Calculations on the (110) surface of zinc-blende ZnS (F-43m) with DFT (r2SCAN) yield an ionization energy of 6.31 eV. When the (110) surface of ZnS (F-43m) is measured, the ionisation energy is 7.5 eV ((110) face, photoemission). With r2SCAN+rVV10, we obtain for the Ba2AgO2Cl (10-14) surface (R-3m, no. 166) an ionization energy of 4.10 eV. Calculations on the GeSi31 (100) surface (I-43m, no. 217) with DFT (r2SCAN) yield an ionization energy of 4.81 eV.